Computed values

Formula, Symmetry, Case, measured, Theory, Remark, Result
SrPdIn3, Pnma, (212) surface, -, DFT-r2SCAN, -, specific surface energy 0.73 J m-2
HfO4Zn2, P4_322, -, -, DFT-HSE06, -, bulk modulus K at the HSE06 level 159 GPa; G_HSE06 63 GPa; HSE06 Young's modulus 166 GPa
hafnium disilicide, P6_422, -, -, DFT-r2SCAN, -, net spin moment 0.00 μ_B/atom
V4O9, Pnma, -, -, r2SCAN+U, -, bulk modulus 116 GPa
NbO5Sb, C2/c, -, -, AFQMC on cohesion (against r2SCAN), -, AFQMC correction to the cohesive energy 0.00 eV/atom
C49 titanium disilicide, -, -, TiSi2 (Fddd): volume = 14.14 Å³/atom (diffraction), revTPSS, -, cell volume per atom 13.9 Å³ per atom
(112)-oriented CuF6Ta surface, P4_2/mcm, -, -, r2SCAN+rVV10, -, specific surface energy 0.27 J m-2
(10-2)-oriented CuNaS2 surface, P2_1/c, -, -, r2SCAN+rVV10, -, specific surface energy 0.40 J m-2
hexagonal lanthana, P-3m1, -, -, G0W0@r2SCAN (with r2SCAN's spin-orbit coupling added), -, calculated direct QP gap (G₀W₀+SOC) 5.89 eV; calculated G0W0+SOC direct–fundamental gap difference 0.15 eV
ZrNiIr, Imma, -, -, DFT-r2SCAN, -, formation energy -0.67 eV/atom
C3Sc4, I-43d, -, -, DFT-r2SCAN, -, net spin moment 0.00 μ_B/atom
MgMoF6, R-3, -, -, r2SCAN+U, the magnetic order is undecided, largest atom-resolved magnetic moment 1.13 μ_B; magnetisation μ_0M 0.22 T; min(E_non-FM) − E_FM 0.0 meV per magnetic atom